According to r²SCAN, Ag<sub>2</sub>W<sub>2</sub>O<sub>7</sub> (P-1) has a volumetric mass density of 7.68 g/cm³, an energy above the lowest-energy combination of other phases of -7 meV per atom and an energy of cohesion of 5.52 eV per atom.
According to r²SCAN, CrNbO<sub>4</sub> (Pbcn) has a bulk modulus B of 244 GPa. Measurements on CrNbO4 (alloy, P42/mnm) find a bulk modulus of 180 GPa.
According to GGA-PBEsol, WB<sub>4</sub> (P6<sub>3</sub>/mmc) has a magnetization M of 0.00 μ_B/atom.
At the r²SCAN level, Ni<sub>3</sub>Si<sub>2</sub>(010) (Cmcm) (NSP calculation) shows an electron work function of 4.79 eV.
At the r2SCAN+rVV10 level, Sr3Ag2Au3 (Cmcm) shows a theoretical energy band gap of 0.00 eV.
According to r²SCAN, Fe<sub>7</sub>Co<sub>4</sub>Ga(221) (C2/m) has an electron work function of 4.84 eV.
At the r2SCAN+rVV10 level, YPdZn(100) (Pnma) shows a specific surface energy of 1.59 J m⁻².
According to r²SCAN, Fe<sub>3</sub>In<sub>2</sub> (R-3m) has a maximum local moment m<sub>max</sub> of 2.70 μB, a magnetisation μ<sub>0M</sub> of 1.07 T, a Fermi-level spin polarization magnitude of 47 % and a magnetic energy difference ΔE = E<sub>other</sub> − E<sub>FM</sub> (lowest-energy other order) of 13 meV per magnetic atom.
According to r²SCAN, GdRh (Pm-3m) has a formation energy of -0.78 eV per atom. In the lab, it shows a formation enthalpy of -140 kJ/mol (give or take 0.022, by direct synthesis calorimetry).
According to GGA-PBEsol, FeB-type YPt (Pnma) has a magnetization M of 0.00 μ_B/atom.
At the r²SCAN level, Hf<sub>2</sub>Ti<sub>3</sub>Ge<sub>4</sub> (P2<sub>1</sub>/c) shows a formation energy of -0.82 eV per atom.
According to r²SCAN, the (30-31) surface of BaPd3Ag2 (P6/mmm) has an electron work function of 3.66 eV.
According to GGA-PBEsol, CrTa<sub>11</sub>N<sub>12</sub> (R32) has a shear modulus μ of 246 GPa and an elastic modulus of 599 GPa.
According to r2SCAN+U, GaCrO<sub>3</sub> (R-3) has a volumetric mass density of 5.81 g/cm³ and an energy above the lowest-energy combination of other phases of 13 meV per atom.
At the r²SCAN level, Pd<sub>3</sub>As (I-4) shows a bulk modulus B of 164 GPa.
According to RPBE, CaSiH(0001) (R-3m) has a RPBE ΔE<sub>ads</sub>(*H) of 0.17 eV.
At the r2SCAN+rVV10 level, Sr<sub>3</sub>Sn<sub>4</sub>Sb(111) (Cmc2<sub>1</sub>) shows a specific surface energy of 0.61 J m⁻².
At the r²SCAN level, ZrAu<sub>4</sub>(010) (Pnma) shows a specific surface energy of 1.14 J m⁻².
At the r²SCAN level, the (150) surface of YAlC (Cmcm) shows a specific surface energy of 1.36 J m⁻².
According to r2SCAN+rVV10, a neutral In-site vacancy (V<sub>In</sub>) in ZrAuIn (F-43m) has a vacancy-induced change in total magnetic moment of 3 μB.
According to r²SCAN, TiSnSb (Fddd) has a cell volume per atom of 21.8 A^3/atom. In experiments on it, the volume is 21.56 Å³/atom (diffraction).
At the r²SCAN level, BaGe<sub>7</sub>P<sub>10</sub> (P1) shows a formation energy of -0.19 eV per atom.
At the r²SCAN level, Mg<sub>16</sub>Sn<sub>8</sub>Ge<sub>8</sub>BiP<sub>31</sub>(001) (P1) (remark: may be polar) shows a specific surface energy of 0.88 J m⁻².
At the r2SCAN+rVV10 level, MgInPSe (R3m) shows a formation energy of -0.84 eV per atom.
At the r²SCAN level, MnCo3Si4 (R3) shows a formation energy of -0.41 eV per atom.
According to r²SCAN, Ir<sub>3</sub>Zn(0001) (P6<sub>3</sub>/mmc) has a ΔE_H* (r2SCAN) of -0.55 eV.
According to r²SCAN, CaNiAl<sub>4</sub>(150) (Cmcm) (NSP calculation) has a specific surface energy of 1.32 J m⁻².
According to B3LYP, Sr<sub>2</sub>Hf<sub>3</sub>O<sub>8</sub> (C2/m) has a cell volume per atom of 15.6 A^3/atom.
At the RPBE level, LaNi<sub>2</sub>SnSb (P4/nmm) (remark: −1.45 eV on another face) shows a RPBE ΔE<sub>ads</sub>(*O) of -0.686 eV.
According to HSE, spinel MgGa<sub>2</sub>O<sub>4</sub> (Fd-3m) has a magnetization M of 0.00 μ_B/atom.
At the r2SCAN+rVV10 level, LuGa(BO<sub>3</sub>)<sub>2</sub>(10-14) (R-3) shows an E<sub>vac</sub> − E<sub>CBM</sub> (semilocal DFT) of 1.88 eV and a VBM depth below vacuum (semi-local functional) of 7.51 eV.
At the GGA-PBEsol level, the (20-1) surface of ZrNb5C5 (C2/m) shows a specific surface energy of 2.09 J m⁻².